Computed values

- wurtzite aluminum antimonide: DFT-r2SCAN atomic volume 30 Å³/atom; vs measured: AlSb (F-43m): volume = 28.86 Å³/atom (diffraction)
- rutile niobium dioxide: DFT-PBE atomic volume 12 Å³/atom; vs measured: NbO2 (I41/a): volume = 11.59 Å³/atom (diffraction)
- Tm₇Ni₄InGe₁₂ [#83]: DFT-PBE atomic volume 19 Å³/atom
- YAu2Tl [Fm-3m]: AM05 atomic volume 21 Å³/atom
- cubic perovskite barium zirconate: AM05 atomic volume 15 Å³/atom; vs measured: volume = 14.73 Å³/atom (diffraction)
- Hf₂TiSiO₈ [#119], +2.4% uniaxial strain along [110]: optB88-vdW atomic volume 12 Å³/atom
- LaYCu₂Sb₄ [#99], +1.2% biaxial strain in the (110) plane: SevenNet-l3i5 (machine-learned potential) atomic volume 24 Å³/atom
- AsF₅ (arsenic pentafluoride) [#87], +0.8% biaxial strain in the (001) plane: r2SCAN+D4 atomic volume 13 Å³/atom; vs measured: unstrained AsF5 (P63/mmc): volume = 15.42 Å³/atom (diffraction)
- ZrWVC₃ [#156]: DFT-PBEsol atomic volume 10 Å³/atom
- MnFe₂Si [#225]: SevenNet-l3i5 (machine-learned potential) atomic volume 11 Å³/atom; vs measured: volume = 10.92 Å³/atom (diffraction)
- ordered Hf₀.₅Zr₀.₅NbO₄ [#10], -1.6% uniaxial strain along [001]: DFT-PBE atomic volume 11 Å³/atom
- Ge₂SbScTe₅ [#156]: DFT (LDA) atomic volume 28 Å³/atom
- WC-type niobium nitride: LAK atomic volume 11 Å³/atom; vs measured: volume = 10.44 Å³/atom (diffraction)
- LaYAl2O6 [R32], -0.5% biaxial strain in the (0001) plane: SevenNet-0 (machine-learned potential) atomic volume 11 Å³/atom
- Ba₃Si₂ [#96]: PET-OMAD-S (machine-learned potential) atomic volume 32 Å³/atom
- ordered Ga₀.₂Al₀.₈P₀.₄Sb₀.₆ [#160], -0.75% biaxial strain in the (10-10) plane: DFT-PBEsol atomic volume 25 Å³/atom
- Cs₂SrGeI₆ [#123], at 1.5 GPa: DFT-PBE atomic volume 45 Å³/atom
- ordered Ge₀.₂₅Si₀.₇₅ [#160]: DFT (LDA) atomic volume 20 Å³/atom
- Hf₈N₅ [#115], +1.2% uniaxial strain along [001]: DFT-r2SCAN atomic volume 14 Å³/atom
- Sb₂Te₃ (antimony telluride) [#12]: DFT (LDA) atomic volume 31 Å³/atom; vs measured: Sb2Te3 (R-3m): volume = 31.97 Å³/atom (302 K, diffraction)
- ZrPt2NiGe4 [Pm]: DFT-PBE atomic volume 17 Å³/atom
- Au8S [Immm], started as Imm2: PET-OMAD-S (machine-learned potential) atomic volume 18 Å³/atom
- CuPt-ordered In₀.₅Ga₀.₅Sb, -1.5% biaxial strain in the (0001) plane: PET-OMat-S (machine-learned potential) atomic volume 33 Å³/atom
- Ti₄Co₅Ni [#123], +1% biaxial strain in the (110) plane: PET-OMat-S (machine-learned potential) atomic volume 13 Å³/atom